According to r2SCAN+U, NaLa<sub>2</sub>NiO<sub>6</sub> (R-3, rhombohedral) has a cell volume per atom of 12 Å³ per atom.
At the PBE level, EuZnSi (P6<sub>3</sub>/mmc, hexagonal) shows a cell volume per atom of 22 Å³ per atom. Experimentally, it has a volume of 23.02 Å³/atom (diffraction).